First-principles data

[MGGAC] hcp Fe in P63/mmc, spins parallel: net magnetization = 2.61 μB/atom [experiment: Fe (bcc, Im-3m): saturation moment per atom = 2.2 μB]
[DFT (r2SCAN)] MnGaAl3 in Imma: net magnetization = 0.29 μB/atom